Computed values

compound & space group & system & expt. & method & remark & result \\
\hline
AgCu$_{2}$I$_{4}$ & P$\bar{4}$2m & - & - & GFN1-xTB (tight binding) & - & D(E) averaged from about 0.4 eV below to about 0.4 eV above E$_{F}$ 1.523 states/eV per atom \\
Mg$_{2}$CoZn$_{3}$ & R$\bar{3}$m & - & - & optPBE-vdW & doubtful: it includes the strain energy of another functional's geometry & E$_{form}$ -0.14 eV/atom \\
CoSiGe & P4/mbm & 1 + 1 superlattice & - & r2SCAN & - & ρ$_{calc}$ 6.928 g cm⁻³; average nearest-neighbor distance 2.424 Å; lattice parameter a 5.570 Å; cell length c 4.933 Å; average distance between Ge and its 15 nearest neighbours 2.799 Å; average distance between Si and its 15 nearest neighbours 2.793 Å \\
AgAu & P4/mmm & 3 + 3 superlattice & - & r2SCAN & - & atomic volume 17.6 Å3/atom \\
Ti$_{4}$NiPt & P4/nmm & 2 + 2 superlattice & - & r2SCAN & - & atomic volume 15.2 Å3/atom \\
Sc3TiNi2 & P4/mmm & - & - & AM05 & - & D(E) averaged from about 0.4 eV below to about 0.4 eV above E$_{F}$ 1.042 states/eV per atom \\
MoNi3 & Pm-3m & - & - & HSE06 & - & calculated energy gap 0.00 eV \\
InAl$_{2}$NAsP & Pm & 1 + 1 superlattice & - & r2SCAN & - & ρ$_{calc}$ 4.127 g cm⁻³; average nearest-neighbor distance 2.182 Å; lattice parameter a 6.597 Å; unit cell dimension b 3.805 Å; cell length c 9.254 Å; angle β between the conventional lattice vectors a and c 90.02 ° \\
A15 Cr$_{3}$Rh & Pm$\bar{3}$n & - & - & PBEsol+DMFT & - & largest long-lived d-shell local moment in the paramagnetic state 0.547 μ_B; instantaneous d-shell moment (maximum over sites) 2.110 μ_B; quasiparticle mass enhancement 1/Z 1.530 \\
TaW2 & Fd-3m & - & - & r2SCAN & - & E$_{form}$ 0.07 eV/atom \\
Ti$_{2}$TaNbBi$_{2}$ & P4mm & 1 + 1 superlattice & - & HSE06 & - & atomic volume 19.4 Å3/atom \\
RhAuCd$_{2}$In$_{2}$ & P4/mmm & 2 + 2 superlattice & - & HSE06 & - & calculated energy gap 0.00 eV \\
AlB2-type VB2 & P6/mmm & - & a = 2.998, c = 3.055 Å (C32 (AlB2 type)), density 5.06 g/cm³ (hexagonal) & r2SCAN & - & lattice parameter a 2.985 Å; cell length c 3.013 Å; ρ$_{calc}$ 5.181 g cm⁻³; average nearest-neighbor distance 1.912 Å; average distance between V and its 12 nearest neighbours 2.289 Å \\
MoNi & Pmma & - & - & PBEsol & - & atomic volume 12.7 Å3/atom \\
VCoSi2 & P4/nmm & - & - & PET-OMat-S (machine-learned potential) & - & atomic volume 12.4 Å3/atom \\
AgAlGaS$_{3}$Br & Pm & 2 + 2 superlattice & - & PET-OMAD-S (machine-learned potential) & - & incompressibility 34 GPa \\
Pd$_{4}$Au & Immm & - & - & HSE06 & - & calculated energy gap 0.00 eV \\
SnHfTe4 & P3m1 & superlattice with 2/2 periodicity & - & PBEsol & - & atomic volume 30.2 Å3/atom \\
LaTiGe & P4/nmm & - & - & r2SCAN+SOC & doubtful & net magnetization 0.34 Bohr magnetons per atom \\
HfZrTiAlN & Amm2 & 1 + 1 superlattice & - & optB86b-vdW & - & D(E) averaged from about 0.4 eV below to about 0.4 eV above E$_{F}$ 0.581 states/eV per atom \\
VCrW$_{6}$ & Pmmn & 2 + 2 superlattice & - & r2SCAN & - & average distance between Cr and its 8 nearest neighbours 2.678 Å \\
MgAl$_{2}$S$_{4}$ & I$\bar{4}$ & - & MgAl2S4 (Pnma): volume 19.10 Å³/atom (diffraction) & TPSS & - & atomic volume 22.4 Å3/atom \\
LaOH & F$\bar{4}$3m & - & - & SOGGA11 & - & atomic volume 15.0 Å3/atom \\
Ta$_{3}$FeNi & Cmmm & 1 + 1 superlattice & - & HSE06 & - & net magnetization 0.40 Bohr magnetons per atom \\